Calculations on orthorhombic Cr1 Li2 O4 [#63] with r2SCAN yield a mean atomic volume of 11 A^3/atom. Measurements on Cr1 Li2 O4 (R-3) find a volume of 12.68 Å³/atom (diffraction).

With r2SCAN+rVV10, we obtain for monoclinic B7 F6 Y6 [#12] a calculated Eg of 0.0 eV.